Simulation summary

HSE gives the (110) surface of CaIrO3-type MgGeO₃ (film thickness 5.4 Å) a theoretical electronic band gap of 3.94 eV. Experimentally, bulk MgGeO3 (Pbca) has an optical gap of 5.68 eV (polycrystal, 295 K, diffuse reflectance). r²SCAN predicts that Si₂CSn [Ama2] has a theoretical electronic band gap of 0.00 eV.